DFT results

When tetragonal SmSbTe in No. 129 is calculated with the Hubbard-I limit (on PBEsol, with multiplets scaled to measurement), the unoccupied 4f state energy measured from the Fermi energy is 1.38 eV and the mean lanthanide oxidation state in the Hubbard-I limit is 3.
We ran the Hubbard-I limit (on PBEsol, with multiplets scaled to measurement) on tetragonal Sm2Mg3Cd in No. 123 and found that its unoccupied 4f state energy measured from the Fermi energy is 0.48 eV and its mean lanthanide oxidation state in the Hubbard-I limit is 3.
When hexagonal Sm5Bi3 in No. 193 is calculated with the Hubbard-I limit (on PBEsol, with multiplets scaled to measurement), the unoccupied 4f state energy measured from the Fermi energy is 0.40 eV and the mean lanthanide oxidation state in the Hubbard-I limit is 3.
We ran the Hubbard-I limit (on PBEsol, with multiplets scaled to measurement) on tetragonal SmCuP2 in No. 139 and found that its unoccupied 4f state energy measured from the Fermi energy is 1.80 eV and its mean lanthanide oxidation state in the Hubbard-I limit is 3.
When Sm2CoGa3 in Pmm2 is calculated with the Hubbard-I limit (on PBEsol, with multiplets scaled to measurement), the unoccupied 4f state energy measured from the Fermi energy is 1.33 eV and the mean lanthanide oxidation state in the Hubbard-I limit is 3.
When hexagonal Sm5CuBi3 in No. 193 is calculated with the Hubbard-I limit (on PBEsol, with multiplets scaled to measurement), the unoccupied 4f state energy measured from the Fermi energy is 0.49 eV and the mean lanthanide oxidation state in the Hubbard-I limit is 3.
When inverse perovskite Sm3InN is calculated with the Hubbard-I limit (on PBEsol, with multiplets scaled to measurement), the unoccupied 4f state energy measured from the Fermi energy is 1.30 eV and the mean lanthanide oxidation state in the Hubbard-I limit is 3.
We ran the Hubbard-I limit (on PBEsol, with multiplets scaled to measurement) on tetragonal SmPd2As2 in No. 139 and found that its unoccupied 4f state energy measured from the Fermi energy is 0.59 eV and its mean lanthanide oxidation state in the Hubbard-I limit is 3.
We ran the Hubbard-I limit (on PBEsol, with multiplets scaled to measurement) on La3SmAl2 in Fmm2 and found that its unoccupied 4f state energy measured from the Fermi energy is 0.80 eV and its mean lanthanide oxidation state in the Hubbard-I limit is 3.
When hexagonal SmGa2 in No. 191 is calculated with the Hubbard-I limit (on PBEsol, with multiplets scaled to measurement), the unoccupied 4f state energy measured from the Fermi energy is 1.22 eV and the mean lanthanide oxidation state in the Hubbard-I limit is 3.
When Sm3InC in Pm-3m is calculated with the Hubbard-I limit (on PBEsol, with multiplets scaled to measurement), the unoccupied 4f state energy measured from the Fermi energy is 1.44 eV and the mean lanthanide oxidation state in the Hubbard-I limit is 3.
We ran the Hubbard-I limit (on PBEsol, with multiplets scaled to measurement) on CaSm3Be in Pm-3m and found that its unoccupied 4f state energy measured from the Fermi energy is 0.60 eV and its mean lanthanide oxidation state in the Hubbard-I limit is 3.
We ran the Hubbard-I limit (on PBEsol, with multiplets scaled to measurement) on SmTlPb2 in Cmcm and found that its unoccupied 4f state energy measured from the Fermi energy is 0.68 eV and its mean lanthanide oxidation state in the Hubbard-I limit is 3.
We ran the Hubbard-I limit (on PBEsol, with multiplets scaled to measurement) on tetragonal SmPd2Sb2 in No. 129 and found that its unoccupied 4f state energy measured from the Fermi energy is 0.30 eV and its mean lanthanide oxidation state in the Hubbard-I limit is 3.